When tetragonal TiIr₂In (I4/mmm, no. 139) (at the lattice parameters of HfIr₂In) is calculated with PBEsol, the electronic density of states near the Fermi level (within about 0.2 eV) is 0.301 states/eV per atom, the mean Fermi velocity ⟨v_F⟩ is 6.584 10⁵ m/s, the free-carrier plasma energy in the c direction is 7.452 eV and the c-axis resistivity–mean free path product is 6.152 10⁻¹⁶ Ω m².

When cubic PtAg₃ (Pm3̄m, no. 221) is calculated with SG4, the electronic density of states near the Fermi level (within about 0.4 eV) is 0.329 states/eV per atom.

We ran PET-OMat-S (machine-learned potential) on hexagonal Ti₄CdC₂P (P6̄m2, no. 187) and found that its elastic stiffness c44 is 55.94 GPa, its VRH Poisson's ratio is 0.272, its longitudinal sound velocity v_l (polycrystalline) is 6.498 km s⁻¹, its transverse elastic wave velocity in the polycrystal is 3.637 km s⁻¹ and its elastic-constant Debye temperature T_D is 501.1 K.

We ran r²SCAN+rVV10 on TiSeTe (P-3m1) (remark: without LO-TO splitting) and found that its top zone-centre optical mode is 299 cm-1.

When rhombohedral Ga₂O₃ (R3m, no. 160) (-1.5% isotropic strain within the (0001) plane) is calculated with PBEsol, the cell volume per atom is 10 Å3/atom. Measurements on unstrained Ga2O3 (C2/m) find a volume of 10.44 Å³/atom (273 K, diffraction).

When trigonal Al₃As₂Sb (P31m, no. 157) (at the lattice parameters of Ga₃As₂Sb) is calculated with HSE06, the calculated E_gap is 1.6 eV.

We ran PET-MAD-S 1.6 (machine-learned potential) on monoclinic Mg₂ZnAl₆ (C2/m, no. 12) (remark: without LO-TO splitting) and found that its top zone-centre optical mode is 369 cm-1.

We ran WC on tetragonal AgScSiSe₄ (I4̄, no. 82) and found that its electron band mass is 0.73 m₀.